DFT results

formula  space group  method  remark  result  measured
NaSnP  P63mc  HSE06  -  calculated VBM–CBM gap 1.07 eV  optical gap = 0.95 eV (from a Tauc plot for an indirect gap, at an unstated temperature, by diffuse reflectance)
Hf2Zr4CS5  P3m1  SevenNet-0 (machine-learned potential)  doubtful: it relaxed to a cell whose proportions differ from the given one's by over 8%  Voigt–Reuss–Hill shear modulus 47.14 GPa; modulus of elasticity (Hill average) 126.7 GPa; c11 215.3 GPa; c12 100.9 GPa; c13 97.49 GPa; c33 193.8 GPa  -